DFT results

According to PBEsol, the point defect $\mathrm{P_{O}}$ (site 2 of 3) in GeO$_6$Te$_2$ in P2$_1$/c (sublattice concentration 1/24) has a unit cell dimension a of 5.307 Å, a b-axis lattice constant of 6.914 Å, a lattice constant c of 8.977 Å, an average of the 2 shortest interatomic distances from the doping site of 2.387 Å and a ΔV$_{atom}$/V$_{atom}$ of 3.089 %.
According to r²SCAN, MgNbO$_6$Ta in P4$_2$nm has a unit cell dimension a of 4.725 Å and a lattice constant c of 9.189 Å.
According to r²SCAN, marcasite-type OsP$_2$ has a unit cell dimension a of 5.101 Å, a b-axis lattice constant of 5.909 Å, a lattice constant c of 2.943 Å, a ρ$_{calc}$ of 9.442 g cm⁻³, an average distance from each atom to its closest neighbor of 2.281 Å and a min. internuclear distance of 2.243 Å. In experiments on it, a = 5.101, b = 5.902, c = 2.918 Å (diffraction, on the paper's own axes) and the density is 9.541 g/cm³ (x-ray).
At the r²SCAN level, the point defect $\mathrm{Ta_{Ti}}$ in TiSi2-type Ge$_2$Ti (x_Ta = 8.33%) shows a unit cell dimension a of 5.024 Å, a b-axis lattice constant of 8.618 Å, a lattice constant c of 8.774 Å, an average of the 10 shortest interatomic distances from the doping site of 2.798 Å and a ΔV$_{atom}$/V$_{atom}$ of 0.070 %.
At the PBE level, the point defect $\mathrm{Hg_{In}}$ (site 6 of 6) in In$_6$P$_5$Sb in Pm (sublattice concentration 1/12) shows a unit cell dimension a of 7.467 Å, a b-axis lattice constant of 4.228 Å, a lattice constant c of 10.58 Å, an average of the 4 shortest interatomic distances from the doping site of 2.589 Å and a ΔV$_{atom}$/V$_{atom}$ of -0.575 %.
At the r²SCAN level, Ga$_4$InN$_5$ in I$\bar{4}$ shows a unit cell dimension a of 7.267 Å and a lattice constant c of 4.612 Å.
At the PBEsol level, the point defect $\mathrm{Ni_{Rh}}$ (4-fold site) in As$_4$MgRh$_6$ in P$\bar{6}$m2 (sublattice concentration 1/18) shows a unit cell dimension a of 7.235 Å, a lattice constant c of 3.612 Å, an average of the 4 shortest interatomic distances from the doping site of 2.402 Å and a ΔV$_{atom}$/V$_{atom}$ of -0.612 %.
According to r²SCAN+D3(BJ), MoTe2 in P21/m has a unit cell dimension a of 6.318 Å, a b-axis lattice constant of 3.492 Å and a lattice constant c of 14.04 Å. Measurements on MoTe2 (P21/m) find a = 6.328, b = 3.475, c = 13.861 Å (1T' monoclinic, single crystal, synchrotron XRD, on the paper's own axes).
According to PBE+D3(BJ), Bi2Te2Se in P2/m has a unit cell dimension a of 7.435 Å, a b-axis lattice constant of 4.301 Å, a lattice constant c of 10.20 Å, a ρ$_{calc}$ of 7.866 g cm⁻³, an average distance from each atom to its closest neighbor of 2.984 Å and a conventional unit cell angle β of 103.2 °. When Bi2Te2Se (kawazulite, R-3m) is measured, the density is 8.08 g/cm³ (calculated from X-ray cell).
According to PBE+D3(BJ), BrHg$_2$P in R3m has a unit cell dimension a of 4.334 Å, a lattice constant c of 22.00 Å, a ρ$_{calc}$ of 7.130 g cm⁻³, an average distance from each atom to its closest neighbor of 2.578 Å and an average layer spacing d$_{avg}$ of 7.332 Å.
At the PBEsol level, CoMn$_2$NiP$_2$ in P2$_1$/m shows a unit cell dimension a of 5.779 Å, a b-axis lattice constant of 3.410 Å, a lattice constant c of 6.618 Å and a conventional unit cell angle β of 90.44 °.
At the rVV10 level, the point defect $\mathrm{In_{Cu}}$ in CuO$_4$Sn$_3$ in P4mm (sublattice concentration 1/4) shows a unit cell dimension a of 3.887 Å, a lattice constant c of 9.512 Å, an average of the 4 shortest interatomic distances from the doping site of 2.272 Å and a ΔV$_{atom}$/V$_{atom}$ of 4.321 %.
According to PBEsol, MnN$_2$Na$_2$ in P$\bar{3}$m1 has a unit cell dimension a of 2.975 Å, a lattice constant c of 8.727 Å, a ρ$_{calc}$ of 3.200 g cm⁻³, an average distance from each atom to its closest neighbor of 2.123 Å and a min. internuclear distance of 1.991 Å.
According to r²SCAN+D3(BJ), Hf$_2$Se$_6$Ti in C2/m has a unit cell dimension a of 13.85 Å, a b-axis lattice constant of 3.685 Å, a lattice constant c of 8.857 Å, a ρ$_{calc}$ of 6.735 g cm⁻³, an average distance from each atom to its closest neighbor of 2.605 Å and a conventional unit cell angle β of 106.6 °.
According to PBE, AgSe in F-43m has a unit cell dimension a of 5.965 Å.
At the PBE+D3(BJ) level, BiSb$_3$SeTe$_5$ in Cm shows a unit cell dimension a of 7.379 Å, a b-axis lattice constant of 4.261 Å, a lattice constant c of 19.90 Å, a ρ$_{calc}$ of 6.907 g cm⁻³, an average distance from each atom to its closest neighbor of 3.021 Å and an average distance from Se to its 6 nearest neighbors of 3.042 Å.
According to r²SCAN, the point defect $\mathrm{In_{Pb}}$ (site 1 of 2) in Pb$_4$SnTe$_5$ in C2/m (sublattice concentration 1/12) has a unit cell dimension a of 7.939 Å, a b-axis lattice constant of 4.584 Å, a lattice constant c of 18.91 Å, an average of the 6 shortest interatomic distances from the doping site of 3.208 Å and a ΔV$_{atom}$/V$_{atom}$ of -0.968 %.
According to r²SCAN, the point defect $\mathrm{Sb_{As}}$ in As$_2$OSr$_4$ in I4/mmm (sublattice concentration 1/10) has a unit cell dimension a of 4.865 Å, a lattice constant c of 16.52 Å, an average of the 9 shortest interatomic distances from the doping site of 3.450 Å and a ΔV$_{atom}$/V$_{atom}$ of 1.324 %.
According to PBE, Mn substituting for Ru in B2 AlRu in Pm-3m (1 in 16) has a unit cell dimension a of 3.004 Å, an average of the 8 shortest interatomic distances from the doping site of 2.655 Å and a ΔV$_{atom}$/V$_{atom}$ of 0.061 %.
At the PBEsol level, the point defect $\mathrm{B_{N}}$ (site 2 of 2) in CN$_3$Nb$_4$ in Cmmm (x_B = 16.7%) shows a unit cell dimension a of 6.249 Å, a b-axis lattice constant of 8.859 Å, a lattice constant c of 3.123 Å, an average of the 6 shortest interatomic distances from the doping site of 2.228 Å and a ΔV$_{atom}$/V$_{atom}$ of 1.447 %.
According to PBEsol, the point defect $\mathrm{In_{Ag}}$ in Ag$_3$Ga$_2$Li$_3$ in P$\bar{6}$m2 (sublattice concentration 1/9) has a unit cell dimension a of 5.709 Å, a lattice constant c of 4.485 Å, an average of the 12 shortest interatomic distances from the doping site of 2.867 Å and a ΔV$_{atom}$/V$_{atom}$ of 2.052 %.
At the PBEsol level, Ge$_2$Si$_2$TiZr in C2 shows a unit cell dimension a of 5.020 Å, a b-axis lattice constant of 8.565 Å, a lattice constant c of 5.080 Å, a ρ$_{calc}$ of 5.951 g cm⁻³, an average distance from each atom to its closest neighbor of 2.629 Å and a conventional unit cell angle β of 119.5 °.
According to LDA, the point defect $\mathrm{Hf_{Ti}}$ (site 1 of 3) in Al$_2$C$_3$Ti$_5$ MAX phase (sublattice concentration 1/20) has a unit cell dimension a of 3.036 Å, a lattice constant c of 47.92 Å, an average of the 6 shortest interatomic distances from the doping site of 2.220 Å and a ΔV$_{atom}$/V$_{atom}$ of 1.221 %.
At the r²SCAN level, the point defect $\mathrm{S_{As}}$ (next to 6 Ir and 3 Sc) in AsIrSc in P$\bar{6}$2m (x_S = 11.1%) shows a unit cell dimension a of 6.510 Å, a lattice constant c of 4.053 Å, an average of the 9 shortest interatomic distances from the doping site of 2.638 Å and a ΔV$_{atom}$/V$_{atom}$ of 0.447 %.
At the PBE level, AlGaN$_2$ in R$\bar{3}$m shows a unit cell dimension a of 2.949 Å, a lattice constant c of 14.46 Å, a ρ$_{calc}$ of 5.704 g cm⁻³, an average distance from each atom to its closest neighbor of 2.071 Å and an average distance from Ga to its 6 nearest neighbors of 2.118 Å.
According to PBEsol, the point defect $\mathrm{P_{O}}$ (site 4 of 4) in KLaO$_6$Ti$_2$ in Pmm2 (sublattice concentration 1/24) has a unit cell dimension a of 3.913 Å, a b-axis lattice constant of 8.089 Å, a lattice constant c of 3.880 Å, an average of the 2 shortest interatomic distances from the doping site of 2.294 Å and a ΔV$_{atom}$/V$_{atom}$ of 4.243 %.
At the PBEsol level, Ag$_2$NiSn in P4/nmm shows a unit cell dimension a of 4.216 Å, a lattice constant c of 7.257 Å, a ρ$_{calc}$ of 10.12 g cm⁻³, an average distance from each atom to its closest neighbor of 2.692 Å and a min. internuclear distance of 2.600 Å.
At the r²SCAN level, Sb2O5 in C2/c shows a unit cell dimension a of 12.69 Å, a b-axis lattice constant of 4.802 Å and a lattice constant c of 5.450 Å. As measured, it has a = 12.65, b = 4.78, c = 5.42 Å (powder, X-ray diffraction, on the paper's own axes).
At the PBEsol level, Nb$_2$Si$_6$V in C222 shows a unit cell dimension a of 4.676 Å, a b-axis lattice constant of 8.187 Å and a lattice constant c of 6.487 Å.
At the PBE level, ilmenite-type ZnTiO3 in R-3 shows a unit cell dimension a of 5.126 Å, a lattice constant c of 14.08 Å, a ρ$_{calc}$ of 5.014 g cm⁻³, an average distance from each atom to its closest neighbor of 1.917 Å and a min. internuclear distance of 1.884 Å. Experimentally, it has a = 5.08, c = 13.933 Å (ilmenite) and a density of 5.12 g/cm³ (298 K).
At the r²SCAN level, MgO$_3$Ti in P$\bar{1}$ shows a unit cell dimension a of 3.165 Å, a b-axis lattice constant of 5.809 Å and a lattice constant c of 6.573 Å.
At the PBE level, Cr substituting for V in rutile VO2 in P42/mnm (25% Cr) shows a unit cell dimension a of 4.566 Å, a lattice constant c of 2.856 Å, an average of the 6 shortest interatomic distances from the doping site of 1.948 Å and a ΔV$_{atom}$/V$_{atom}$ of -0.259 %.